DFT (r2SCAN) gives MnNi4Be2Ga in P4/nmm a shear modulus of 88 GPa and a Young's modulus of 226 GPa. Experiment gives Li2O (Fm-3m) a volume of 8.26 Å³/atom (diffraction). DFT (r2SCAN) gives α-Li₂O a volume of 8 Å³ per atom.